Computed values

According to GGA-PBEsol, Li3As (P6/mmm) has a mean electron effective mass of 0.38 electron masses.
According to PW91, Cu₃TeS₃Cl (R3m) (biaxially strained by +1% in the (112̄0) plane, cell otherwise fixed) has a mean electron effective mass of 0.37 electron masses.
At the GGA-PBEsol level, thortveitite (Sc2Si2O7) (C2/m) (+1% biaxial strain in the (001) plane) shows a mean electron effective mass of 2.00 electron masses.
At the rev-vdW-DF2 level, In3Ga5Se6S2 (P3m1) (+1% biaxial strain in the (0001) plane) shows a mean electron effective mass of 0.09 electron masses.
According to GGA-PBEsol, ilmenite LiNbO₃ (remark: doubtful) has a mean electron effective mass of 2.28 electron masses.
At the MS2 level, a 2D form of MoTe₂ (both in-plane lattice constants changed by -0.5%) (remark: doubtful) shows a mean electron effective mass of 0.54 electron masses.
At the AM05 level, ScPb₂SbO₆ (Imm2) (biaxially strained by -2.4% in the (100) plane, cell otherwise fixed) shows a mean electron effective mass of 0.33 electron masses.
According to r²SCAN, TiSiO₄ (P2) (-1.2% uniaxial strain parallel to [010]) (remark: doubtful) has a mean electron effective mass of 1.86 electron masses.
At the rev-vdW-DF2 level, cubic PbTiO3 (Pm-3m) (remark: doubtful) shows a mean electron effective mass of 0.65 electron masses.
According to r²SCAN, CsBiF₄ (R3̄m) (at p = 6 GPa) (remark: doubtful) has a mean electron effective mass of 1.27 electron masses.
According to r2SCAN+rVV10, 1T-HfSe2 (P-3m1) (+1.2% shear strain between [11-20] and [0001]) (remark: doubtful) has a mean electron effective mass of 0.44 electron masses.
According to PBE+D3(BJ), ordered W₀.₇₅Mo₀.₂₅S₂ (Imm2) (biaxially strained by -3% in the (010) plane, cell otherwise fixed) (remark: doubtful) has a mean electron effective mass of 0.44 electron masses.
According to LDA, corundum-type Ga₂O₃ has a mean electron effective mass of 0.23 electron masses. As measured, Ga2O3 (alpha (corundum, rhombohedral), R-3c) has an electron mass of 0.297 m_e (film, in the basal plane, infrared ellipsometry).
At the GGA-PBEsol level, ordered Sc₀.₂₅In₀.₂₅Al₀.₅N (P2/m) (remark: doubtful) shows a mean electron effective mass of 0.54 electron masses.
At the r²SCAN level, ordered Hf₀.₅Zr₀.₅SiO₄ (P2) shows a mean electron effective mass of 1.61 electron masses.
At the RPBE level, ordered KBr₀.₅I₀.₅ (P4/mmm) shows a mean electron effective mass of 0.36 electron masses.
At the GGA-PBEsol level, HfSiO4 (I41/amd) (+1.2% uniaxial strain along [100]) (remark: doubtful) shows a mean electron effective mass of 2.99 electron masses.
According to revPBE, ordered Sn₀.₅Si₀.₅C (P6₃mc) (+3% shear deformation between [11̄00] and [0001]) (remark: doubtful) has a mean electron effective mass of 0.31 electron masses.
At the LDA level, ordered Mg₀.₅Zn₀.₅O (R3̄m) shows a mean electron effective mass of 0.27 electron masses.
At the GFN1-xTB (tight binding) level, ordered MoS₁.₅Se₀.₅ (C2/m) (+1.6% (100) biaxial strain) shows a mean electron effective mass of 0.91 electron masses.
According to GGA-PBE, AgTaS₃ (R3c) has a mean electron effective mass of 0.50 electron masses.
According to PW91, a 2D form of BiSb₃S₆ has a mean electron effective mass of 0.17 electron masses.
According to GGA-PBE, ScInGa2O6 (Cm) (+1% biaxial strain in the (001) plane) has a mean electron effective mass of 0.30 electron masses.
According to PBEsol+U, SnSiO4 (Cmmm) has a mean electron effective mass of 0.27 electron masses.